Calculated properties

TM gives a neutral As-on-Rh antisite defect in trigonal RhZrAs (P31m, trigonal) (27-atom host supercell, chemical potentials taken from the elemental phases) (remark: doubtful: it includes the strain energy of another functional's geometry) a formation energy of 2.15 eV.
r2SCAN predicts that a (001) film of VCuAl (about 8 Å thick, with Mn for the outermost Cu) has a density of states within about 0.2 eV of the Fermi level of 0.558 states/eV per atom, a spin polarisation near the Fermi level of -10.04 % and a largest spin moment on one atom of 4.055 μB.
HSE06 gives monoclinic BiAcK<sub>2</sub>Te<sub>4</sub> (P2/m, monoclinic) a volume of 39.5 Å³/atom.
rev-vdW-DF2 predicts that a neutral Te monovacancy (next to 3 Zr) in trigonal ZrHf<sub>4</sub>S<sub>8</sub>Te<sub>2</sub> (P3m1, trigonal) (45-atom host supercell, chemical potentials taken from the elemental phases) (remark: doubtful: it includes the strain energy of another functional's geometry) has a formation energy of 2.22 eV.
HSE06 gives a neutral Ba monovacancy (5-fold site) in monoclinic Ba<sub>2</sub>OFAt (C2/m, monoclinic) (30-atom supercell) a calculated widest gap near the Fermi level of 2.925 eV, a calculated gap between filled and empty levels of 0.509 eV, a net spin moment of the cell of 2 μB and a largest spin moment on one atom of 0.877 μB.
PBEsol predicts that Cu substituting for Pd in Cs2PbPdCl6 (Fm-3m) (1 in 4) has a largest spin moment on one atom of 0.109 μB.
revM11 gives a Mg-for-Te substitution (4-fold site) in tetragonal digallium pentatelluride (Ga<sub>2</sub>Te<sub>5</sub>) (I4/m, tetragonal) (1 in every 40 substituted) a calculated widest gap near the Fermi level of 5.524 eV and a calculated gap between filled and empty levels of 5.524 eV. As measured, Ga2Te5 (I4/m) has a smallest direct gap of 1.36 eV (film, optical absorption corrected for scattering).
LDA predicts that rhombohedral AlInSb<sub>2</sub> (R3m, rhombohedral) has a calculated gap between filled and empty levels of 0.175 eV.
BLYP predicts that a Sb-for-Te substitution (next to 3 Cd and 1 Hg) in monoclinic Hg<sub>4</sub>Cd<sub>2</sub>MgTe<sub>7</sub> (Cm, monoclinic) (1 in every 21 substituted) (remark: doubtful: it includes the strain energy of another functional's geometry) has a substitution energy of 1.24 eV.
r2SCAN gives the (100) surface of tetragonal Ag<sub>3</sub>Pt (I4/mmm, tetragonal) (film thickness 8.1 Å) a density of states within about 0.2 eV of the Fermi level of 0.284 states/eV per atom.
PBEsol predicts that tetragonal Ga<sub>4</sub>Zn<sub>3</sub>PtLa<sub>2</sub> (P-4m2, tetragonal) has a density of states within about 0.4 eV of the Fermi level of 0.448 states/eV per atom.
PBEsol+DMFT predicts that a Fe-for-Mn substitution in cubic perovskite thallium manganese chloride (1 in every 6 substituted) has a largest lasting moment of a d shell in the paramagnet of 4.842 μB and a largest instantaneous moment of a d shell of 4.858 μB.
HSE06 predicts that an Al-for-Ga substitution in hexagonal GaLa<sub>3</sub> (P6<sub>3</sub>/mmc, hexagonal) (1 in every 6 substituted) has a density of states within about 0.4 eV of the Fermi level of 0.824 states/eV per atom.
mTASK predicts that monoclinic GaAl<sub>5</sub>NP<sub>3</sub>As<sub>2</sub> (Pm, monoclinic) has a mean electron effective mass of 0.28 m_e.
LDA gives a neutral As vacancy (next to 2 Al and 2 In) in In3AlAs4 (Amm2) (32-atom cell, from the pure elements) (remark: doubtful: it includes the strain energy of another functional's geometry) a formation energy of 3.31 eV.
HSE06 predicts that the (11-20) surface of LaYGa2Al2 (P-3m1) (8.6 Å film) (remark: doubtful: it includes the strain energy of another functional's geometry) has a surface energy of 1.31 J/m2.